Simulation summary

crystal, space group, system, experiment, functional, remark, result
Mn2AlO4, Imma, -, -, CHGNet 0.3.0 (machine-learned potential), -, lowest optical phonon at the zone centre (negative if imaginary) -213.4 cm⁻¹
MoP, P6̄m2, "+2% biaxial strain in the (10-10) plane, other dimensions held", -, GGA-PBE, -, mean distance to the nearest neighbour 2.488 Å; shortest distance from Mo to its first shell of neighbours 2.488 Å; longest distance from Mo to its first shell of neighbours 2.499 Å
TiO2, C2221, -, "TiO2 (anatase, I41/amd): electron mass 1 m_e (smallest effective mass, slightly oxygen-deficient)", PBE+U, -, mean electron mass 1.17 m_e
BiPtRhLi, F4̄3m, at 6 GPa, -, GGA-PBE, -, volume 16.3 Å³/atom
ZrSSe, C2/m, +1.5% uniaxial strain along [010], -, PBE+D3(BJ), -, lattice constant a 13.28 Å; lattice constant b 3.745 Å; lattice constant c 6.357 Å; density 4.788 g/cm³; mean distance to the nearest neighbour 2.593 Å; shortest distance from Se to its first shell of neighbours 2.674 Å
AuYS₂O₈, Amm2, at 10 GPa, -, DFT-LDA, -, calculated smallest direct gap 2.050 eV
ScBP2, P-3m1, at 7.5 GPa, -, GGA-PBEsol, -, density of states within about 0.2 eV of the Fermi level 0.276 states/eV per atom
Sr2ZrSnO6, P4/m, -, -, GGA-PBE, -, hole mass (harmonic mean over directions) 1.155 m_e
PbO, Pmn2₁, -, -, rev-vdW-DF2, doubtful, hole mass (harmonic mean over directions) 2.783 m_e
Ni₂Al₃, R3̄m, +1% uniaxial strain along [0001], -, PET-OMat-S (machine-learned potential), -, volume 13.7 Å³/atom
MnP-type NiGe, -, +2% uniaxial strain along [010], unstrained NiGe (Pnma): volume 13.40 Å³/atom (diffraction), DFT-LDA, -, volume 12.7 Å³/atom
ilmenite BiAgO₃, -, -, -, DFT-LDA, -, density of states within about 0.2 eV of the Fermi level 0.713 states/eV per atom
CuPt-ordered GaInSb₂, -, -, -, DFT-LDA, -, volume 30.8 Å³/atom
cubic BaTiO3, Pm-3m, +4.5% uniaxial strain along [001], "unstrained BaTiO3 (Pm-3m): band gap 3.41 eV (thermal gap from high-temperature equilibrium conductivity (above 600 C), conductivity minimum vs PO2)", HSE, -, calculated smallest direct gap 3.215 eV
PdNi2, Immm, spins alternating (010) planes, -, GGA-PBE, -, volume 12.4 Å³/atom
H2PbFe2As2O10, C2/m, spins alternating (110) planes, -, GGA-PBE, -, largest spin moment on one atom 3.600 μB; energy relative to the ferromagnetic start -141.0 meV per Fe atom
Al₂GaInN₄, P6̄m2, at 6 GPa, -, PBE+D3(BJ)-ATM, -, volume 11.3 Å³/atom
AlInO₃, R3̄c, -, -, GGA-PBE, doubtful: it includes the strain energy of another functional's geometry, energy of formation -2.15 eV/atom
zinc-blende ZnO, -, -, "ZnO (wurtzite, P63mc): hole mass 0.59 m_e (single value)", BLYP, -, hole mass (harmonic mean over directions) 0.383 m_e
Nb₃Ta₂N₅, R3̄m, at 20 GPa, -, GGA-PBEsol, -, volume 10.0 Å³/atom
GeBi₂Te₄, -, atomically thin sheet, -, GGA-PBE, -, lowest optical phonon at the zone centre (negative if imaginary) 22.41 cm⁻¹
SnSb, P4/mmm, "+1.5% uniaxial strain along [110], other dimensions held", -, WC, without LO-TO splitting, top optical phonon 122 cm-1
PdPt₃Si₄, Pm, -, -, PET-OMAD-S (machine-learned potential), -, bulk modulus 179 GPa
Mn₆Fe₃GeSi₂, P3̄m1, -0.75% biaxial strain in the (0001) plane, -, GGA-PBEsol, -, strain normal to the (0001) plane 0.430 %